Calculated properties

RbReCl6 [R-3, rhombohedral], under biaxial strain of +0.5% in the (10-10) plane by PBEsol -> net magnetic moment 0.25 μB per atom
FeCo2Ga [Fm-3m, cubic] by HSE06 -> net magnetic moment 1.56 μB per atom [experiment: saturation moment per atom 1.292 μB]
PbFeO3 [Pm-3m] by optB88-vdW -> net magnetic moment 0.70 μB per atom
Co4HfV3 [Im-3m] by TPSS -> net magnetic moment 0.88 μB per atom